First-principles data

With DFT (PBE), we obtain for TiWO5 (Pmn21) an E$_{f}$ of -2.50 eV per atom.
With r2SCAN+D3(BJ), we obtain for Janus SnSSe (P3m1) an E$_{f}$ of -0.51 eV per atom.
With DFT-LDA, we obtain for GaSBr (Pmmn) an E$_{f}$ of -0.89 eV per atom.
Calculations on Hf2Ag (Cmcm) with DFT (PBEsol) yield an E$_{f}$ of 0.05 eV per atom.
In experiments on TiCo (Pm-3m), the formation enthalpy is -82.6 kJ/mol, or -0.428 eV/atom (298 K, direct synthesis calorimetry). Calculations on TiCo (Pm-3m) with DFT (PBEsol) yield an E$_{f}$ of -0.41 eV per atom.
As measured, TiC (Fm-3m) has a formation enthalpy of -184.1 kJ/mol, or -0.954 eV/atom (298.15 K, oxygen bomb calorimetry). With PET-OMAD-S (machine-learned potential), we obtain for TiC (titanium monocarbide) (P6$_{3}$/mmc) an E$_{f}$ of -0.59 eV per atom.
With MACE-MPA-0 (machine-learned potential), we obtain for Ni$_{5}$Si$_{3}$ (Cmmm) an E$_{f}$ of -0.49 eV per atom.
With MACE-MPA-0 (machine-learned potential), we obtain for Zn$_{3}$Mg$_{2}$O$_{5}$ (Imm2) an E$_{f}$ of -2.04 eV per atom.
Calculations on TaTiGeSi$_{3}$ (C2) with DFT (PBE) yield an E$_{f}$ of -0.44 eV per atom.
Calculations on SnGeO$_{4}$ (Cmmm) with MACE-MPA-0 (machine-learned potential) yield an E$_{f}$ of -1.76 eV per atom.
In experiments on InSb (F-43m), the formation enthalpy is -7.44 kcal/mol, or -0.161 eV/atom (298 K). Calculations on wurtzite indium(III) antimonide (input geometry: Cmc2_1, No. 36) with PET-MAD-S 1.6 (machine-learned potential) yield an E$_{f}$ of -0.23 eV per atom.
With MACE-MPA-0 (machine-learned potential), we obtain for Sn$_{2}$Ni$_{3}$Sb$_{2}$ (Cm) an E$_{f}$ of -0.21 eV per atom.
With MACE-MPA-0 (machine-learned potential), we obtain for LaLuO3 (P63/mmc) an E$_{f}$ of -3.70 eV per atom.
Calculations on SnHfSi$_{2}$O$_{8}$ (Pmmm) with MACE-MPA-0 (machine-learned potential) yield an E$_{f}$ of -2.53 eV per atom.
With vdW-DF-C09, we obtain for ZnSnO$_{2}$ (P4mm) an E$_{f}$ of -1.37 eV per atom.
With DFT (PBE), we obtain for GePb$_{2}$C$_{3}$ (P3m1) (remark: doubtful: it includes the strain energy of another functional's geometry) an E$_{f}$ of 1.04 eV per atom.
With DFT (PBE), we obtain for ZrTaSi2 (Pmmm) (remark: doubtful: it includes the strain energy of another functional's geometry) an E$_{f}$ of -0.36 eV per atom.
With PBE+U, we obtain for MnFeLiO$_{4}$ (Imma) an E$_{f}$ of -1.96 eV per atom.
With r2SCAN+D3(BJ)-ATM, we obtain for ReWS$_{3}$Se (P3m1) (remark: doubtful: it includes the strain energy of another functional's geometry) an E$_{f}$ of -0.61 eV per atom.
Calculations on Mo4Ge3Sn (R3m) with SCAN (remark: doubtful: it includes the strain energy of another functional's geometry) yield an E$_{f}$ of 0.35 eV per atom.
Calculations on BiCd$_{3}$SbAs$_{2}$ (P-6m2) with r2SCAN meta-GGA yield an E$_{f}$ of 0.14 eV per atom.
With RPBE, we obtain for AlGaIn4Sb6 (#156) (remark: doubtful: it includes the strain energy of another functional's geometry) an E$_{f}$ of -0.11 eV per atom.
Calculations on an ultrathin sheet of In6TeSSe4 with PBE+D3(BJ) (remark: doubtful: a label or description may not fit the structure that was computed) yield an E$_{f}$ of -0.39 eV per atom.
Calculations on ScGe$_{2}$SbS$_{5}$ (P3m1) with DFT (PBE) (remark: doubtful: it includes the strain energy of another functional's geometry) yield an E$_{f}$ of -0.67 eV per atom.
With r2SCAN meta-GGA, we obtain for Ag2Bi (P6/mmm) an E$_{f}$ of 0.20 eV per atom.
With PBE+U, we obtain for Eu4BC4 (Pbam) an E$_{f}$ of 0.18 eV per atom.
Calculations on Pd$_{3}$FeB$_{4}$ (Pm) with DFT (PBEsol) yield an E$_{f}$ of -0.14 eV per atom.
Calculations on Ga$_{3}$B$_{3}$N$_{4}$As$_{2}$ (P3m1) with MACE-MPA-0 (machine-learned potential) (remark: doubtful: it includes the strain energy of another functional's geometry) yield an E$_{f}$ of 0.17 eV per atom.
With DFT-LDA, we obtain for Cd$_{2}$HgS$_{2}$Se (P3m1) an E$_{f}$ of -0.49 eV per atom.
With DFT (PBE), we obtain for HfSiC2 (R3m) an E$_{f}$ of -0.02 eV per atom.
With PET-OMat-S (machine-learned potential), we obtain for Cu$_{3}$Mn (P4/mmm) (remark: not the ground state) an E$_{f}$ of 0.10 eV per atom.
Calculations on GaAlCu$_{2}$O$_{4}$ (P-3m1) with SevenNet-0+D3(BJ) (machine-learned potential) yield an E$_{f}$ of -1.75 eV per atom.